Computed values

ordered Sn0.375Si0.625 [R3m, no. 160], +2.4% biaxial strain in the (0001) plane; LDA; cell length a 4.215 Å; c-axis lattice parameter 39.87 Å; ρ 4.032 g/cm^3; avg. NN distance rNN 2.451 Å; minimum first-shell distance around Si 2.332 Å; maximum first-shell bond length around silicon 2.588 Å
Sc6InN7 [R-3m, no. 166], +1% biaxial strain in the (0001) plane; PBEsol; cell length a 3.220 Å; c-axis lattice parameter 54.09 Å; ρ 4.951 g/cm^3; avg. NN distance rNN 2.254 Å; minimum first-shell distance around In 2.309 Å; maximum first-shell bond length around indium 2.309 Å
hexagonal boron nitride, +2% biaxial strain in the (0001) plane, other dimensions held; GW (G0W0 from PBE); theoretical energy gap 4.83 eV [experiment: unstrained BN (hexagonal, P63/mmc): band gap 6.0 eV (direct)]
alumina (Al2O3) [R-3, no. 148]; GW (G0W0 from PBE); theoretical energy gap 8.32 eV [experiment: Al2O3 (R-3c): band gap 8.8 eV]
BaSr2Sn3O6 [C2, no. 5], -2.4% biaxial strain in the (001) plane; PET-OMat-S (machine-learned potential); average volume per atom 18.1 Å³ per atom
Zn4VN4 [P-43m, no. 215], at 10 GPa; PBEsol; cell length a 4.613 Å; ρ 6.233 g/cm^3; avg. NN distance rNN 1.962 Å; minimum first-shell distance around Zn 2.037 Å; maximum first-shell bond length around zinc 2.307 Å; relative volume change -5.123 %
BaSnO2S [P4/mmm], at 4 GPa; PBE+D3; average volume per atom 17.8 Å³ per atom
Zn2NBr, sheet, -2% biaxial strain in its plane; LDA; lowest optical-branch frequency at the BZ center (negative for an imaginary mode) 71.36 cm-1
WRu3O8 [Pmmm], +0.5% biaxial strain in the (001) plane; PBEsol; near-Fermi-level density of states (DOS, window half-width ≈ 0.4 eV) 0.743 states/eV per atom; E_strain 0.873 meV per atom; mean in-plane normal stress in the tension-positive convention 3.149 GPa
rock-salt gallium arsenide; GFN1-xTB (tight binding); polycrystalline P-wave velocity 3.957 km s⁻¹; speed of sound (shear waves, polycrystal) 1.842 km s⁻¹; θD^el 228.9 K [experiment: GaAs (F-43m): longitudinal speed of sound 5.09 km/s (298 K), transverse speed of sound 3.35 km/s (single crystal, 300 K, piezoelectrically active shear mode), Debye temperature 360 K (effective value at 300 K)]
Ca2ZnN2 [I4/mmm], +2.4% uniaxial strain along [110]; r2SCAN; average volume per atom 16.2 Å³ per atom [experiment: unstrained Ca2ZnN2 (I4/mmm): volume 16.26 Å³/atom (diffraction)]
KCd4P3 [R-3m, no. 166], +1.5% biaxial strain in the (0001) plane; HSEsol; theoretical energy gap 0.35 eV